Computed values

ReTi$_2$ (space group P-3m1, trigonal) by r²SCAN => energy above the lowest-energy combination of other phases 4 meV/atom
LuGa3 (space group Pm-3m) by r²SCAN => frequency of the highest optical mode at q = 0 neglecting LO–TO splitting 188 cm-1, lowest optic-mode frequency ω$_{opt}$,min 97 cm-1, ν(Lu) for oscillation in unison with its own images 117 cm-1
K2ThF6 (space group P-62m) by r²SCAN+rVV10 => net magnetic moment μ 0.00 μB per atom
ZrFeSi (space group Pnma) by r²SCAN => transport spin polarisation P$_t$ (negative for minority spin) -39 %, lowest plasma frequency ω$_p$ along any direction 1.46 eV, free-carrier plasma frequency along the direction where it is highest 1.70 eV, resistivity–mean free path product 54.6 10⁻¹⁶ Ω m², minimum ρλ over the transport axes 48.0 10⁻¹⁶ Ω m², resistivity times electron mean free path along the axis where the product is largest 61.0 10⁻¹⁶ Ω m²
Ba$_2$O$_6$ScV (space group Fm-3m, cubic) by r²SCAN+rVV10 => net magnetic moment μ 0.00 μB per atom
Rb4UO5 (space group I4), temperature: 300 by r²SCAN => fractional four-phonon contribution to the inverse lifetime of heat-carrying phonons at 300 K from Boltzmann transport theory at the r2SCAN level 10 %, phonon mean free path at which the normalized cumulative κ$_L$ reaches 0.5 (BTE with r2SCAN, T = 300 K) 23.0 nm
AlMgRh$_2$ (space group Fm-3m, cubic) by r²SCAN => ΔE$_f$ -0.89 eV/atom
Na2TaNbO6 (space group R-3), gap: G0W0 by the Bethe-Salpeter equation (on r²SCAN's bands, from G0W0's gap) => calculated lowest dipole-allowed excitonic transition energy (using the G_0W_0 gap) 5.14 eV
KSe$_2$Ta (space group P6$_3$/mmc, hexagonal) by HSE06 => calculated smallest direct band-gap energy E$_g$,dir 1.50 eV
CuGa$_3$Y (space group I4mm, tetragonal) by PBEsol => D$_{calc}$ 6.97 g cm⁻³, DOS at E$_F$ 0.24 per eV per atom
Ga$_2$Sn$_4$Sr (space group Cm, monoclinic), element: Sr by PET-MAD, harmonic (on a structure that the potential relaxed and DFT didn't) => lowest Γ-point optical phonon frequency from a machine-learned potential (negative if imaginary) 40 cm-1, highest Γ-point phonon frequency without LO-TO splitting (machine-learning potential) 207 cm-1, lowest phonon frequency at cell-doubling wavevectors from a machine-learning potential (negative if imaginary) 25 cm-1, largest imaginary phonon frequency from a machine-learning potential (given as negative, 0 if none) 0 cm-1, MLIP maximum phonon frequency 208 cm-1, average vibrational frequency calculated with a machine-learned force field 119 cm-1
As$_2$CaCd$_2$ (space group P-3m1, trigonal) by r²SCAN+rVV10 => volume per atom 23.8 A^3/atom; vs observed: volume = 23.99 Å³/atom (diffraction)
Li3MgNCl2 (space group R3m) by r²SCAN => calculated band gap 3.10 eV
B$_6$Rh$_2$Ru$_4$Ta$_3$ (space group P1, triclinic) by r²SCAN => volume per atom 11.2 A^3/atom
As$_2$InK$_2$Na (space group Ibam, orthorhombic) by DD-r²SCANH with spin-orbit coupling => calculated band gap 1.80 eV
Ba$_2$HfO$_6$Po (space group R-3, rhombohedral) by a calculation of effective masses (r²SCAN on HSE06's structure, without spin-orbit coupling) => averaged hole mass from the r2SCAN meta-GGA 0.49 m0, electron density-of-states effective mass 1.73 m0, smallest principal value of the conduction-band effective mass tensor 0.52 m0, electron effective mass in the heaviest direction 0.63 m0, energy separation to the next conduction band at the CBM 0.26 eV, density of states effective mass of holes m$_{dh}$ 0.67 m0
magnesium azide (space group Pnnm, orthorhombic) by HSE06 => calculated band gap 4.76 eV
LiCuAs (space group P4/nmm) by r²SCAN => net magnetic moment μ 0.00 μB per atom
hexagonal GaInO$_3$ (space group P6$_3$/mmc, hexagonal) by r²SCAN+rVV10 => lowest optic-mode frequency ω$_{opt}$,min 87 cm-1, highest zone-centre vibrational frequency including the LO shift 681 cm-1, summed width of the hyperbolic frequency windows 170 cm-1
ferroelectric lithium tantalate by r²SCAN => D$_{calc}$ 7.45 g cm⁻³, energy of cohesion 6.56 eV/atom; vs observed: density = 7.46 g/cm³ (trigonal (3m), single crystal)
Sr2SiP4 (space group I-42d) by r²SCAN+rVV10 => volume per atom 23.6 A^3/atom
SnTeZr (space group P4/nmm, tetragonal) by r²SCAN+rVV10 => net magnetic moment μ 0.00 μB per atom
LaSe$_2$Tl (space group R-3m, rhombohedral) by r²SCAN (remark: without LO-TO splitting) => highest Γ-point phonon frequency 153 cm-1
AsBiCaSrZn (space group Cmc2$_1$, orthorhombic) by HSE06 with spin-orbit coupling => HSE06 Rashba coefficient α$_R$ at the VBM 2.15 eV Å, overall uniaxial spin fraction at the conduction band minimum in HSE06 100 %, direct–fundamental bandgap difference ΔE$_g$ in HSE06 with SOC 0.03 eV, HSE06-calculated overall uniaxial share of spin polarisation at the valence band edge 100 %, valley splitting at the valence band maximum (HSE06) 0.000 meV
Nowotny–Juza lithium zinc arsenide by HSE06 => calculated smallest direct band-gap energy E$_g$,dir 1.52 eV; vs observed: band gap = 1.51 eV (300 K, optical absorption edge)
Cl$_5$Cs$_2$OV (space group I4mm, tetragonal) by HSE06 => calculated band gap 2.06 eV
C$_2$N$_4$Ti (space group Pbcn, orthorhombic) by r²SCAN+D4 => lowest optic-mode frequency ω$_{opt}$,min 82 cm-1, highest zone-centre vibrational frequency including the LO shift 2273 cm-1, summed width of the hyperbolic frequency windows 519 cm-1, lowest IR-active phonon frequency 82 cm-1
K$_2$P$_2$Zr (space group Ibam, orthorhombic) by DD-r²SCANH with spin-orbit coupling => calculated band gap 1.92 eV
Heusler Ru2NbGa (space group Fm-3m) by r²SCAN+rVV10 => D$_{calc}$ 10.46 g cm⁻³, energy of cohesion 6.39 eV/atom, DOS at E$_F$ 0.044 per eV per atom
NaLi2Pd3 (space group R3m) by r²SCAN => net magnetic moment μ 0.00 μB per atom
Ge$_2$O$_6$Th (space group R32, rhombohedral) by PBEsol => electronic dielectric constant 5.03, lowest optical phonon frequency at Γ -18 cm-1, highest zone-centre vibrational frequency including the LO shift 804 cm-1
O$_2$Sc$_2$Se (space group P-3m1, trigonal), temperature: 300 by self-consistent phonons (a learned potential corrected by PBEsol, on DFT's structure as the potential relaxed it when warm) => static frequency of the softest superlattice mode at 300 K from SCPH using an interatomic potential corrected to PBEsol 53 cm-1, static ω$_{min}$ of the cell-doubling modes (SCPH, 300 K, PBEsol-corrected potential) 97 cm-1, static frequency of the lowest zone-center optical phonon at 300 K (SCPH, PBEsol-corrected potential) 146 cm-1, static frequency ω of the lowest-lying q = 0 optical phonon (if a polar mode) at T = 300 K by SCPH on a PBEsol-corrected potential 146 cm-1, degree of anharmonicity at 300 K from SCPH with a PBEsol-corrected machine-learning potential 0.22, atomic volume at 300 K from SCPH with a PBEsol-corrected machine-learning potential 14.17 A^3/atom